Calculated properties

With PET-OMAD-S (machine-learned potential), we obtain for Zr$_3$Sn$_3$Ta$_2$N$_2$ (space group Fmmm) a bulk modulus K of 137 GPa. Calculations on Ca$_2$CoPtN (space group P4/mmm) with hybrid DFT (HSE06) yield a bulk modulus K of 94 GPa. With SevenNet-l3i5 (machine-learned potential), we obtain for TiMo5Al2 (space group P-4m2) a bulk modulus K of 226 GPa. Calculations on LaO$_2$ (space group Fm$\bar{3}$m) with DFT (PBEsol) (remark: doubtful: the cell is unstable against strain in DFT) yield a bulk modulus K of 125 GPa. With hybrid DFT (HSE06), we obtain for ordered W$_{1.5}$Mo$_{1.5}$Ni (space group P4mm) a bulk modulus K of 280 GPa. Calculations on NaCd$_2$GaO$_4$ (space group I$\bar{4}$2m) with MACE-MPA-0 (machine-learned potential) yield a bulk modulus K of 78 GPa. With PET-OMat-S (machine-learned potential), we obtain for ordered K$_2$CuP$_{0.5}$Sb$_{0.5}$ (space group Amm2) a bulk modulus K of 21 GPa. Calculations on ordered Ta$_{0.8}$Nb$_{0.2}$C (space group I4/m) with SevenNet-l3i5 (machine-learned potential) yield a bulk modulus K of 321 GPa. With DFT (PBEsol), we obtain for NbW$_4$ (space group I4/m) a bulk modulus K of 293 GPa. With DFT (PBEsol), we obtain for V$_4$Co (space group Fmmm) (external pressure of 12 GPa) a bulk modulus K of 258 GPa. With DFT (r2SCAN), we obtain for ordered In$_{0.75}$Ga$_{0.25}$P (space group I$\bar{4}$2m) a bulk modulus K of 72 GPa. With SevenNet-l3i5 (machine-learned potential), we obtain for HfNb$_3$Pt$_8$ (space group Immm) a bulk modulus K of 223 GPa. With PET-OMat-S (machine-learned potential), we obtain for Ca$_4$NiCu$_3$ (space group Pmm2) a bulk modulus K of 39 GPa. Calculations on ZrPt2S6 (space group C2/m) with PET-OMAD-S+D3(BJ) (machine-learned potential) (remark: doubtful: it relaxed to a cell whose proportions differ from the given one's by over 8%) yield a bulk modulus K of 56 GPa. Calculations on Hf$_2$Zr$_2$C$_3$O (space group R$\bar{3}$m) with DFT (PBEsol) yield a bulk modulus K of 230 GPa. With SevenNet-l3i5 (machine-learned potential), we obtain for InAs (space group P6$_3$/mmc) a bulk modulus K of 59 GPa. Experiment gives InAs (F-43m) a bulk modulus of 57.9 GPa (from measured elastic constants). With SevenNet-l3i5 (machine-learned potential), we obtain for IrNiAg$_3$Ru$_2$ (space group Cm) a bulk modulus K of 163 GPa. With DFT (r2SCAN), we obtain for Zn3BeN2O (space group P4/mmm) a bulk modulus K of 156 GPa. With DFT (LDA), we obtain for Sc$_2$FeCo$_3$ (space group R$\bar{3}$m) (remark: doubtful) a bulk modulus K of 185 GPa. Calculations on MnFe3Co2Pt4 (space group Pmm2) with PET-OMat-S (machine-learned potential) yield a bulk modulus K of 238 GPa. With DFT (PBEsol), we obtain for MnCo$_7$ (space group P$\bar{6}$m2) (remark: doubtful) a bulk modulus K of 227 GPa. Calculations on NiS$_2$ (space group P$\bar{3}$m1) with r2SCAN+D3(BJ) yield a bulk modulus K of 63 GPa. Experiment gives NiS2 (vaesite, Pa-3) a bulk modulus of 109 GPa (linear P-V fit to 4 GPa, static compression). Calculations on Co$_3$PdGe$_4$ (space group C2/m) with DFT (PBEsol) yield a bulk modulus K of 166 GPa. Calculations on ordered In$_{0.375}$Al$_{0.625}$As$_{0.375}$Sb$_{0.625}$ (space group R3m) with DFT (r2SCAN) yield a bulk modulus K of 55 GPa.